NaAlTe2 (I4/mcm): theory against experiment

### Lattice constant c
| source | value | notes |
|---|---|---|
| DFT-PBEsol | 6.778 Å | calculated |
| DFT-r2SCAN | 6.858 Å | calculated |
| expt. | 6.71 Å | - |

### Lattice constant a
| source | value | notes |
|---|---|---|
| DFT-PBEsol | 8.121 Å | calculated |
| DFT-r2SCAN | 8.285 Å | calculated |
| expt. | 8.31 Å | - |